Calculations on SnSi5 (P3m1) (-0.5% biaxial strain in the (0001) plane) with DFT (PBEsol) yield a calculated band gap of 0.00 eV.
In the lab, unstrained BaTiO3 (tetragonal, P4mm) shows a band gap of 3.26 eV (298 K). With r2SCAN+SOC, we obtain for tetragonal BaTiO₃ (P4mm) (under biaxial strain of +1% in the (100) plane) a calculated band gap of 2.22 eV.
With HSE06@PBE, we obtain for In₂GaAl₃N₆ (indium gallium aluminum nitride) (Cm) (under biaxial strain of +1.5% in the (001) plane) a calculated band gap of 2.80 eV.
With DFT (PBE), we obtain for Sr₂TiSnO₆ (strontium titanium tin oxide) (P4/mmm) a calculated band gap of 2.90 eV.
Calculations on ordered Mg₀.₅Cd₀.₂₅Zn₀.₂₅O (P4/mmm) with r2SCAN meta-GGA yield a calculated band gap of 0.83 eV.
Calculations on RuNi (P4/mmm) (+3% uniaxial strain along [100]) with WC yield a calculated band gap of 0.00 eV.
Experiment gives unstrained AlP (F-43m) a band gap of 2.49 eV (300 K, indirect). With rSCAN, we obtain for zinc-blende AlP (same cell size and shape as GaP) a calculated band gap of 1.93 eV.
As measured, Mg0.5Zn0.5O (alloy, P63mc) has a band gap of 4.5 eV (film). With GW (G0W0@PBE), we obtain for ordered Mg₀.₅Zn₀.₅O (P3m1) a calculated band gap of 3.09 eV.
Calculations on CsTlP₂S₆ (Imm2) with HSE06 hybrid DFT yield a calculated band gap of 2.71 eV.
Calculations on ordered Zr₀.₅Hf₀.₅O₂ (P4/mmm) with DFT (PBE) yield a calculated band gap of 3.36 eV.
Calculations on BSbO₄ (I-4) with WC yield a calculated band gap of 2.86 eV.
Calculations on PbHfO₂S (P4/mmm) (at p = 12 GPa) with HSE06@PBE yield a calculated band gap of 1.91 eV.
Calculations on YIn₂AlN₄ (yttrium indium aluminum nitride) (I4/mmm) (at p = 2 GPa) with HSE03 yield a calculated band gap of 0.94 eV.
With DFT-LDA, we obtain for Sc₂Ni₂SnS (scandium nickel tin sulfide) (R3m) (under biaxial strain of -2% in the (0001) plane) a calculated band gap of 0.00 eV.
In the lab, Ga0.25Al0.75N (alloy, wurtzite, P63mc) shows a band gap of 5.25 eV (film, 300 K, deep-UV photoluminescence). With DFT (PBEsol), we obtain for ordered Ga₀.₂₅Al₀.₇₅N (Pm) (+2.25% biaxial strain parallel to (001), zero out-of-plane strain) a calculated band gap of 3.11 eV.
With HSE06 hybrid DFT, we obtain for MgMnSe₂ (magnesium manganese selenide) (P-4m2) a calculated band gap of 3.41 eV.